Simulation summary

compound, space group, case, method, remark, result, measured
NiHf, P31m, -, PBEsol, -, V/N 15.4 Å³/atom, -
LaCu3P2, P-3m1, -, OFR2, -, density of electronic states g(E) within roughly 0.2 eV on either side of the Fermi level 0.086 states/eV per atom, -
Ti4NbMo3Fe4, P2/m, 16 GPa, r²SCAN, -, a 5.028 Å; cell parameter along the b axis 5.016 Å; lattice constant c 6.489 Å; theoretical density 8.072 g cm⁻³; mean nearest-neighbor separation 2.493 Å; shortest Fe–X distance (X in the first shell) 2.388 Å, -
In4Al2N5As, P3m1, -, r²SCAN, -, density of electronic states g(E) within roughly 0.4 eV on either side of the Fermi level 0.149 states/eV per atom, -
Al6N3P2As, Pmm2, -, HSE06, -, density of electronic states g(E) within roughly 0.4 eV on either side of the Fermi level 0.107 states/eV per atom, -
HfZr2SiO8, Pmmn, -, TPSS, -, electron effective mass 0.98 m_e, -
laitakarite (Bi4Se3), -, +1.2% [11-20] uniaxial strain, r2SCAN+D3(BJ)-ATM, -, V/N 30.9 Å³/atom, unstrained Bi4Se3 (R-3m): volume = 30.08 Å³/atom (diffraction)
COSe, R3m, under biaxial strain of +4.5% in the (10-10) plane, LDA, doubtful, hole conductivity effective mass (directional harmonic mean) 1.857 m_e, -
Cs2SnCl2At2, I4/mmm, 1 GPa, HSE06, -, calculated min. direct gap 1.959 eV; hole conductivity effective mass (directional harmonic mean) 0.281 m_e, -
MgSb2O6, P-421m, -, r²SCAN, doubtful: two programs disagree under PBEsol, calculated min. direct gap 0.740 eV, "MgSb2O6 (P42/mnm): optical gap = 4.3 eV (powder, optical)"
Sn3GeC10, R3m, -, SCAN+rVV10, -, density of electronic states g(E) within roughly 0.4 eV on either side of the Fermi level 0.086 states/eV per atom, -
Ge2ZrSnO6, Pm, -, PBEsol, -, hole conductivity effective mass (directional harmonic mean) 1.794 m_e, -